DFT results

Within DFT (r2SCAN), ordered In₀.₅Ga₀.₅N (R3m, rhombohedral) is found to have a volume of 13.5 Å³/atom. TaNbP2 (Imm2) was studied in DFT (PBEsol), where its volume equals 15.5 Å³/atom. rhombohedral BaTiO3 (R3m) (+1% biaxial strain in the (0001) plane) was studied in rigid-ion Morse (force field) (remark: doubtful), where its volume equals 13.0 Å³/atom. Experimentally, unstrained BaTiO3 (R3m) has a volume of 12.85 Å³/atom (diffraction). Within rVV10, Sn2Ge3Pb3 (P3m1) is found to have a calculated band gap of 0.00 eV.